formula, symmetry, functional, remark, result, lab value
RuReO4 (ruthenium rhenium oxide), I41md, r²SCAN, -, maximum local magnetic moment 0.32 μB; saturation magnetic polarisation J_s 0.00 T; absolute value of the spin polarization at E_F 0.0 %; FM stabilisation energy against the most favourable competing order -6.7 meV per magnetic atom, -
TlCo4S4 (thallium cobalt sulfide), I4/m, r²SCAN, -, maximum local magnetic moment 2.05 μB; saturation magnetic polarisation J_s 0.00 T; absolute value of the spin polarization at E_F 0.0 %; FM stabilisation energy against the most favourable competing order -111 meV per magnetic atom, -
BaVO3 (barium vanadium oxide), P63/mmc, r²SCAN, -, maximum local magnetic moment 0.37 μB; saturation magnetic polarisation J_s 0.00 T; FM stabilisation energy against the most favourable competing order -20 meV per magnetic atom, -
Ni2CrCl6, Pnnm, r2SCAN+U+rVV10, -, maximum local magnetic moment 3.40 μB; saturation magnetic polarisation J_s 0.00 T; FM stabilisation energy against the most favourable competing order -59 meV per magnetic atom, -
Bi2Ni6O11, P-1, r2SCAN+U, -, maximum local magnetic moment 1.65 μB; saturation magnetic polarisation J_s 0.00 T; FM stabilisation energy against the most favourable competing order -52 meV per magnetic atom, -
RbMnFeF6 (rubidium manganese iron fluoride), Pmmm, r2SCAN+rVV10, -, maximum local magnetic moment 4.07 μB; saturation magnetic polarisation J_s 0.00 T; FM stabilisation energy against the most favourable competing order -122 meV per magnetic atom, -
AgMnO2 (silver manganese oxide), C2/m, r2SCAN+U+rVV10, -, maximum local magnetic moment 3.34 μB; saturation magnetic polarisation J_s 0.00 T; FM stabilisation energy against the most favourable competing order -32 meV per magnetic atom, -
NaTl2CeF6, Fm-3m, r2SCAN+U, the magnetic order is undecided, maximum local magnetic moment 0.92 μB; saturation magnetic polarisation J_s 0.06 T; FM stabilisation energy against the most favourable competing order 0.0 meV per magnetic atom, -
Ba8Mn13Pt3O40 (barium manganese platinum oxide), P2/m, r2SCAN+U, the magnetic order is undecided, maximum local magnetic moment 2.70 μB; saturation magnetic polarisation J_s 0.38 T; FM stabilisation energy against the most favourable competing order -31 meV per magnetic atom, -
Co3Rh3Ga2B (cobalt rhodium gallium boride), P-62m, r²SCAN, -, maximum local magnetic moment 1.61 μB; saturation magnetic polarisation J_s 0.58 T; absolute value of the spin polarization at E_F 30 %; FM stabilisation energy against the most favourable competing order 8 meV per magnetic atom, -
YCrOSe2, C2/m, r²SCAN, the magnetic order is undecided, maximum local magnetic moment 2.88 μB; saturation magnetic polarisation J_s 0.00 T; absolute value of the spin polarization at E_F 0.0 %; FM stabilisation energy against the most favourable competing order -1 meV per magnetic atom, -
Cs2BeMn2Te4 (cesium beryllium manganese telluride), P42/nnm, r2SCAN+rVV10, -, maximum local magnetic moment 4.26 μB; saturation magnetic polarisation J_s 0.00 T; FM stabilisation energy against the most favourable competing order -94 meV per magnetic atom, -
CrCs2OF3, P21/m, r2SCAN+rVV10, -, maximum local magnetic moment 2.35 μB; saturation magnetic polarisation J_s 0.00 T; FM stabilisation energy against the most favourable competing order -38 meV per magnetic atom, -
AgMnF6 (silver manganese fluoride), P-1, PBE, -, maximum local magnetic moment 2.20 μB; saturation magnetic polarisation J_s 0.21 T; FM stabilisation energy against the most favourable competing order 2 meV per magnetic atom, -
MnP-type iron(III) phosphide, Pnma, r²SCAN, -, maximum local magnetic moment 1.17 μB; saturation magnetic polarisation J_s 0.00 T; absolute value of the spin polarization at E_F 0.0 %; FM stabilisation energy against the most favourable competing order -74 meV per magnetic atom, "ordered moment = 0.37 μB (for Fe, 4.2 K, Fe II site)"
NiFe4Ti3O12, P1, r2SCAN+U, the magnetic order is undecided, maximum local magnetic moment 3.94 μB; saturation magnetic polarisation J_s 0.00 T; FM stabilisation energy against the most favourable competing order -28 meV per magnetic atom, -
ZrMnAl intermetallic, Amm2, r²SCAN, the magnetic order is undecided, maximum local magnetic moment 3.46 μB; saturation magnetic polarisation J_s 0.26 T; absolute value of the spin polarization at E_F 1 %; FM stabilisation energy against the most favourable competing order -11 meV per magnetic atom, -
LiCd2FeTe4 (lithium cadmium iron telluride), Pm, r2SCAN+rVV10, -, maximum local magnetic moment 3.54 μB; saturation magnetic polarisation J_s 0.00 T; FM stabilisation energy against the most favourable competing order -189 meV per magnetic atom, -
Sr2FeWO6, P21/c, r²SCAN, -, maximum local magnetic moment 3.65 μB; saturation magnetic polarisation J_s 0.38 T; absolute value of the spin polarization at E_F 100 %, "ordered moment = 3.86 μB (for Fe, 10 K, neutron powder diffraction)"
GdPtAl3, I4mm, r²SCAN, the magnetic order is undecided, maximum local magnetic moment 7.12 μB; saturation magnetic polarisation J_s 0.88 T; absolute value of the spin polarization at E_F 10 %; FM stabilisation energy against the most favourable competing order 0.0 meV per magnetic atom, -
Eu2ZrNb2O10 (europium zirconium niobium oxide), I41/a, r²SCAN, the magnetic order is undecided, maximum local magnetic moment 5.95 μB; saturation magnetic polarisation J_s 0.75 T, -
Co5Pd4H (cobalt palladium hydride), I4/mmm, r²SCAN, -, maximum local magnetic moment 2.14 μB; saturation magnetic polarisation J_s 1.06 T; absolute value of the spin polarization at E_F 53 %; FM stabilisation energy against the most favourable competing order 71 meV per magnetic atom, -
Ca2NiCoN2 (calcium nickel cobalt nitride), P42/mnm, r²SCAN, -, maximum local magnetic moment 1.20 μB; saturation magnetic polarisation J_s 0.13 T; absolute value of the spin polarization at E_F 99 %; FM stabilisation energy against the most favourable competing order 18 meV per magnetic atom, -
spinel NiFe2O4, Fd-3m, r2SCAN+U, -, maximum local magnetic moment 4.00 μB; saturation magnetic polarisation J_s 1.24 T; FM stabilisation energy against the most favourable competing order -59 meV per magnetic atom, "ordered moment = 4.73 μB (for Fe, octahedral site, neutron diffraction), saturation magnetisation = 0.34 T (spinel, 298 K)"